BaO<sub>6</sub>SnSrZr (Pmmm) / MACE-MPA-0 (machine-learned potential) / volume per atom: 15 A^3/atom
AgCuLa<sub>2</sub>Si<sub>2</sub> (P-6m2) / DFT-PBEsol / volume per atom: 22 A^3/atom
PbS<sub>2</sub>Sn (P4/mmm) / SevenNet-l3i5 (machine-learned potential) / volume per atom: 26 A^3/atom
2H-SSeW / PET-OMat-S+D3(BJ) (machine-learned potential) / volume per atom: 19 A^3/atom
GeO<sub>6</sub>Se<sub>2</sub> (P2<sub>1</sub>/c) / DFT-r2SCAN / volume per atom: 14 A^3/atom
GeNi<sub>2</sub>Si (Pmn2<sub>1</sub>) / MACE-MPA-0 (machine-learned potential) / volume per atom: 13 A^3/atom
gamma-CuTi (P4/nmm) / DFT-r2SCAN / volume per atom: 14 A^3/atom [observed: volume 14.22 Å³/atom (diffraction)]
Na<sub>2</sub>NbO<sub>6</sub>Sb (Fm-3m) / DFT-PBE / volume per atom: 12 A^3/atom
Sn2GeSSe5 (Cm) / PBE+D3(BJ) / volume per atom: 24 A^3/atom
In4Ga2AsP5 (Cm) / DFT-r2SCAN / volume per atom: 24 A^3/atom
Hf2TiN3 (C2/m) / PET-OMat-S (machine-learned potential) / volume per atom: 11 A^3/atom
GeO<sub>4</sub>Ti (Cmmm) / rigid-ion Morse (force field) / volume per atom: 10 A^3/atom
Ge<sub>3</sub>Mg<sub>2</sub>SbY<sub>4</sub> (Amm2) / DFT-PBEsol / volume per atom: 23 A^3/atom
AlIn<sub>3</sub>NP<sub>3</sub> (Amm2) / DFT-PBE / volume per atom: 22 A^3/atom
BN<sub>2</sub>Sc (C2/m) / DFT-PBE / volume per atom: 9 A^3/atom
CaCu<sub>5</sub> (P6/mmm) / DFT (LDA) / volume per atom: 14 A^3/atom
NbP<sub>2</sub>Ta (Imm2) / DFT-PBE / volume per atom: 16 A^3/atom
AuCuSn<sub>2</sub> (P-6m2) / DFT-PBEsol / volume per atom: 20 A^3/atom
HfO<sub>4</sub>V (Cmmm) / DFT-PBE / volume per atom: 11 A^3/atom
coloradoite (HgTe) / DFT-PBEsol (remark: doubtful) / volume per atom: 35 A^3/atom [observed: volume 33.70 Å³/atom (diffraction)]
MoSSe (P6<sub>3</sub>mc) / CHGNet 0.3.0+D3(BJ) (machine-learned potential) / volume per atom: 18 A^3/atom
HfSnS4 (P2/m) / PET-OMat-S+D3(BJ) (machine-learned potential) / volume per atom: 22 A^3/atom
GeLi<sub>2</sub>O<sub>4</sub>Zn (C2/m) / MACE-MPA-0 (machine-learned potential) / volume per atom: 9 A^3/atom
AsB<sub>4</sub>N<sub>3</sub> (P-43m) / PET-OMAD-S+D3(BJ) (machine-learned potential) / volume per atom: 8 A^3/atom
Se<sub>3</sub>TeTiZr (Pm) / r²SCAN+D3(BJ) / volume per atom: 25 A^3/atom
AlB2-type B<sub>2</sub>Lu (P6/mmm) / MACE-MPA-0 (machine-learned potential) / volume per atom: 11 A^3/atom [observed: volume 11.26 Å³/atom (diffraction)]
AuInPdPt (Pmm2) / PET-MAD-S 1.6 (machine-learned potential) / volume per atom: 17 A^3/atom
LiNbO3-type LiO<sub>3</sub>Ta / DFT-PBE / volume per atom: 11 A^3/atom [observed: volume 10.56 Å³/atom (diffraction)]
TiTaSi4 (F222) / PET-OMat-S (machine-learned potential) / volume per atom: 14 A^3/atom
PtHgSi2 (P-3m1) / DFT-PBEsol / volume per atom: 19 A^3/atom
MgO<sub>2</sub>Zn (P4/mmm) / DFT-PBEsol / volume per atom: 10 A^3/atom
Na6ZnGa2 (C2/m) / PET-OMat-S (machine-learned potential) (remark: doubtful) / volume per atom: 27 A^3/atom